Computed values

| formula | space group | functional | result | experimental value |
|---|---|---|---|---|
| BaNiZn4 | Immm | r2SCAN | density of electronic states at ε_F 0.46 per eV per atom | - |
| NaNpTe2O8 | #2 | r2SCAN | V/N 15.7 Å³ per atom | - |
| Sc2I3Cl | C2/m | r2SCAN+rVV10 | magnetic moment 0.00 μ_B/atom | - |
| CsAuC2 | #123 | r2SCAN | average Bader volume of Cs 41.3 Å^3; average Bader volume of Au 41.7 Å^3; average Bader volume of C 16.6 Å^3 | - |
| C9H19NO7 | #1 | HSE06 | computed minimum vertical gap between the valence and conduction bands 6.62 eV; computed SOC-corrected band gap 6.56 eV | - |
| Y2SbH3 | #12 | HSE06 | computed minimum vertical gap between the valence and conduction bands 0.84 eV; computed SOC-corrected band gap 0.53 eV; computed direct gap E_g,dir with spin-orbit coupling included 0.80 eV | - |
| Rb2Y2TiSe6 | C2/m | r2SCAN+rVV10 | V/N 30.3 Å³ per atom | - |
| orthorhombic GdAlO3 | - | HSE06 | computed minimum vertical gap between the valence and conduction bands 6.83 eV | optical gap 7.08 eV (host exciton energy) |
| TlH5P2O8 | #15 | r2SCAN | electron effective mass in a direction tilted 16 degrees from the c axis 0.84 m0; m_e* at 16° from the (100) plane normal 1.2 m0; effective mass of electrons along the crystallographic b axis 2.0 m0 | - |
| K3Mg2PaSe6 | #12 | r2SCAN+rVV10 | Mg–Se nearest-neighbor distance 2.79 Å; Pa–Se nearest-neighbor distance 2.79 Å; K–Se nearest-neighbor distance 3.24 Å | - |
| IrPd5 | #65 | r2SCAN | CIELAB lightness L* 89; CIELAB a* 0.00; b* (CIELAB color) 3; CIELAB chroma 3 | - |
| Y2RhZn6 | #164 | r2SCAN | hyperbolic bandwidth 0.00 eV; mean imaginary part of the interband dielectric function from 800 to 2500 nm 42 | - |
| YCoSi | #129 | r2SCAN | ρλ along the worst axis 53.8 ×10⁻¹⁶ Ω m² | - |
| BaAu2Si2 | #139 | r2SCAN | ρλ along the worst axis 14.9 ×10⁻¹⁶ Ω m² | - |
| CoPd3Au | #8 | r2SCAN | V/N 14.9 Å³ per atom | - |
| ErNi2P2 | I4/mmm | r2SCAN | volume-normalised absorption cross-section of a small spherical particle in water over 400–700 nm 16 μm²/μm³; volume-normalised absorption cross-section of a small spherical particle in water over 700–1350 nm 6.0 μm²/μm³ | - |